Computed values

According to r2SCAN, PdTe5 [P-1, No. 2] has a lattice constant a of 4.150 Å, a lattice constant b of 6.801 Å, a lattice constant c of 7.376 Å, a density of 7.029 g/cm³, a mean distance to the nearest neighbour of 2.817 Å and a mean distance from Pd to its 6 nearest neighbours of 2.771 Å.
At the r2SCAN level, Ga2B4As3Sb3 [P3m1, No. 156] shows a lattice constant a of 3.754 Å, a lattice constant c of 18.55 Å, a density of 5.667 g/cm³, a mean distance to the nearest neighbour of 2.231 Å, a shortest distance from B to its first shell of neighbours of 2.069 Å and a longest distance from B to its first shell of neighbours of 2.295 Å.
According to r2SCAN, alpha-GeTe [R3m] (+0.5% biaxial strain in the (0001) plane) has a lattice constant a of 4.208 Å, a lattice constant c of 11.00 Å, a density of 5.915 g/cm³, a mean distance to the nearest neighbour of 2.821 Å, a shortest distance from Te to its first shell of neighbours of 2.821 Å and a longest distance from Te to its first shell of neighbours of 3.298 Å. As measured, unstrained GeTe (R3m) has a = 4.162, c = 10.672 Å (polycrystal, 295 K, XRD) and a density of 6.19 g/cm³ (298 K).
At the r2SCAN level, PtGe2 [Pnnm] (+2.4% uniaxial strain along [001]) shows a lattice constant a of 5.723 Å, a lattice constant b of 6.198 Å, a lattice constant c of 3.027 Å, a density of 10.53 g/cm³, a mean distance to the nearest neighbour of 2.508 Å and a shortest distance from Ge to its first shell of neighbours of 2.504 Å. In experiments on PtGe2 (Pnnm), a = 5.779, b = 6.197, c = 2.914 Å (diffraction, on the paper's own axes).
According to r2SCAN+D3(BJ), Hf2TiS5Se [Cm, No. 8] (uniaxial [100] strain of +3%) has a lattice constant a of 13.63 Å, a lattice constant b of 3.579 Å, a lattice constant c of 8.538 Å, a density of 5.351 g/cm³, a mean distance to the nearest neighbour of 2.495 Å and a shortest distance from Se to its first shell of neighbours of 2.581 Å.
According to r2SCAN, CuPbAsO4 [P-1] (+1.5% biaxial strain in the (001) plane) has a lattice constant a of 4.939 Å, a lattice constant b of 5.932 Å, a lattice constant c of 7.894 Å, a density of 6.236 g/cm³, a mean distance to the nearest neighbour of 1.811 Å and a shortest distance from As to its first shell of neighbours of 1.685 Å.
At the r2SCAN level, InGa4Sb5 [R3m, No. 160] (at a pressure of 3 GPa) shows a lattice constant a of 4.318 Å, a lattice constant c of 53.05 Å, a density of 5.831 g/cm³, a mean distance to the nearest neighbour of 2.624 Å, a shortest distance from Ga to its first shell of neighbours of 2.603 Å and a longest distance from Ga to its first shell of neighbours of 2.632 Å.
According to r2SCAN, CoAg3C6N6 [P-31m, No. 162] (remark: doubtful: two programs disagree under PBEsol) has a lattice constant a of 6.658 Å and a lattice constant c of 7.410 Å. In experiments on it, a = 7.03, c = 7.13 Å (trigonal).
At the r2SCAN level, TaRuIrCo [Pmmm, No. 47] shows a lattice constant a of 3.764 Å, a lattice constant b of 3.796 Å, a lattice constant c of 3.850 Å, a density of 16.10 g/cm³ and a mean distance to the nearest neighbour of 2.673 Å.
According to r2SCAN+D3(BJ), W3MoS4O4 [Pm] (-2% uniaxial strain along [100]) has a lattice constant a of 4.993 Å, a lattice constant b of 3.003 Å, a lattice constant c of 11.61 Å, a density of 8.013 g/cm³, a mean distance to the nearest neighbour of 2.130 Å and a shortest distance from W to its first shell of neighbours of 1.978 Å.
At the HSE06 level, manganese metasilicate (MnSiO3) [R-3, No. 148] ((0001) plane strained biaxially by +1.6%) shows a lattice constant a of 4.856 Å, a lattice constant c of 14.19 Å, a density of 4.506 g/cm³, a mean distance to the nearest neighbour of 1.846 Å, a shortest distance from O to its first shell of neighbours of 1.788 Å and a longest distance from O to its first shell of neighbours of 2.076 Å. Experiment gives unstrained MnSiO3 (P-1) a density of 3.72 g/cm³ (298 K).
At the r2SCAN level, CsZnAs [C2/m, No. 12] (at a pressure of 1 GPa) shows a lattice constant a of 14.28 Å, a lattice constant b of 4.170 Å, a lattice constant c of 6.585 Å, a density of 4.787 g/cm³, a mean distance to the nearest neighbour of 2.821 Å and a shortest distance from As to its first shell of neighbours of 2.409 Å.
At the r2SCAN level, Ti2AlC [R3m] shows a lattice constant a of 3.048 Å, a lattice constant c of 20.68 Å, a density of 4.034 g/cm³, a mean distance to the nearest neighbour of 2.297 Å and a mean distance from C to its 6 nearest neighbours of 2.100 Å. Experiment gives Ti2AlC (211 MAX phase, P63/mmc) a density of 4.1 g/cm³.
At the r2SCAN level, RuPd2NiGe2 [P-4m2, No. 115] shows a lattice constant a of 3.677 Å, a lattice constant c of 6.390 Å, a density of 9.952 g/cm³, a mean distance to the nearest neighbour of 2.427 Å, a shortest distance from Ru to its first shell of neighbours of 2.419 Å and a longest distance from Ru to its first shell of neighbours of 2.600 Å.
According to r2SCAN, HfZr2SiC4 [P3m1, No. 156] ((11-20) plane strained biaxially by +0.75%) has a lattice constant a of 3.475 Å, a lattice constant c of 11.52 Å, a density of 6.068 g/cm³, a mean distance to the nearest neighbour of 2.077 Å, a shortest distance from Si to its first shell of neighbours of 1.898 Å and a longest distance from Si to its first shell of neighbours of 2.102 Å.
According to r2SCAN, TiRuAl2 [F-43m] (at 12 GPa) has a lattice constant a of 5.995 Å, a density of 6.253 g/cm³, a mean distance to the nearest neighbour of 2.596 Å, a shortest distance from Ru to its first shell of neighbours of 2.596 Å, a longest distance from Ru to its first shell of neighbours of 2.596 Å and a change in volume of -5.866 %.